[r2SCAN+rVV10] Na3La2NpSe6 (C2/m): volume = 27.6 Å³/atom
[r2SCAN+rVV10] C7H13N3 (P-1): volume = 7.5 Å³/atom; vs experimental value: volume = 8.21 Å³/atom (213 K, diffraction)
[r2SCAN meta-GGA] CaCu3O(PO4)3 (P21/m): volume = 11.3 Å³/atom
[r2SCAN meta-GGA] Hf2Ta5Co6 (R-3m): volume = 14.7 Å³/atom
[r2SCAN meta-GGA] ZnGa5Al6 (C2/m): volume = 16.3 Å³/atom
[r2SCAN meta-GGA] Ni2InP (Pmmn): volume = 14.4 Å³/atom
[r2SCAN meta-GGA] tetragonal Zr2TiIn (P4/mmm): volume = 21.2 Å³/atom
[r2SCAN+rVV10] triclinic C20H22CdN8O6 (P-1): volume = 9.5 Å³/atom